When B1 C1 V2 (Amm2, orthorhombic) is calculated with HSE06, the lowest zone-center optical phonon frequency (negative if imaginary) is 272.2 cm-1.
In the lab, unstrained CuBS2 (I-42d) shows a band gap of 3.61 eV (powder, UV-Vis diffuse reflectance). When CuBS2 (I-42d) (+2.25% biaxial strain in the (100) plane, other dimensions held) is calculated with HISS, the calculated E$_g$^dir is 3.394 eV.
When BaSr3Ga4Si4 (P-6m2) is calculated with GAM, the density of electronic states g(E) within roughly 0.4 eV on either side of the Fermi level is 0.422 states/eV per atom and the formation energy referenced to the P$\bar{6}$m2 phases of SrGaSi and BaGaSi is 7.311 meV/atom.
When Al2 As4 B1 Ga1 (Pm, monoclinic) is calculated with LDA, the heat of formation is -0.21 eV per atom.
When MgZnSeS (P1) is calculated with PBEsol (remark: without LO-TO splitting), the ω$_{max}$(Γ) is 350 cm-1.
Experiment gives unstrained BeO (wurtzite, P63mc) a band gap of 10.6 eV. We ran DD-RSH-CAM on wurtzite BeO (P6$_3$mc, hexagonal) (-1% biaxial strain in the (10-10) plane) and found that its calculated bandgap energy is 12.10 eV.
When Al3 Cu3 Rh2 (P$\bar{6}$2m, hexagonal) is calculated with PBEsol, the heat of formation is -0.47 eV per atom.
When Ba1 Ge1 S2 (Pm, monoclinic) is calculated with r2SCAN, the effective mass of electrons is 0.64 mₑ.